First-principles data

Compound  Symmetry  Theory  Result  experimental value
RbO2  I4/mmm  r2SCAN meta-GGA  size of the spin polarisation at Fermi level 100 %  -
TcCoSr2O6  P-1  r²SCAN+U  largest atomic moment 2.62 μB; magnetisation 0.00 T; lead of parallel spins over the best other order -6 meV per magnetic atom  -
Mg2MnAs2  Ibam  r2SCAN meta-GGA  energy of formation -0.65 eV/atom  -
Li2B2Se5  C2/c  r2SCAN meta-GGA  Bader charge of Se -0.70 e  -
AlFeNiO4  P4_122  r²SCAN+U  density 4.91 g/cm³; energy above competing phases 43 meV/atom  AlFeNiO4 (spinel, Fd-3m): density 5 g/cm³ (X-ray)
Hf2Zr  Pmma  r2SCAN meta-GGA  volume 22.3 Å³/atom  -
Os2Re2N  P6_3/mmc  r2SCAN meta-GGA  volume 12.5 Å³/atom  -
Mn3CaTe4  Fdd2  r²SCAN+rVV10  volume 26.3 Å³/atom  -
W5Si2B  I4/mcm  r2SCAN meta-GGA  energy of formation -0.15 eV/atom  -
BeNbGe  Pnma  r2SCAN meta-GGA  volume 13.4 Å³/atom  -
Th4Lu4La3  I4/mmm  r2SCAN meta-GGA  volume 32.2 Å³/atom  -
Rb2NaGaAs2  Ibam  r²SCAN, of the electrons alone, at long wavelengths  refractive index 2.539; birefringence 0.430  -
Os  P6_3/mmc  DFT (PBE)  volume 14.3 Å³/atom  volume 13.99 Å³/atom (diffraction)
SeOCl4Br2  P1  optB86b-vdW  energy of formation -0.34 eV/atom  -
TiCaF5  C2/c  r2SCAN meta-GGA  volume 14.9 Å³/atom  volume 14.94 Å³/atom (293 K, diffraction)
InLi2O2F  Pmmn  HSE06 hybrid DFT  computed least direct gap 4.31 eV  -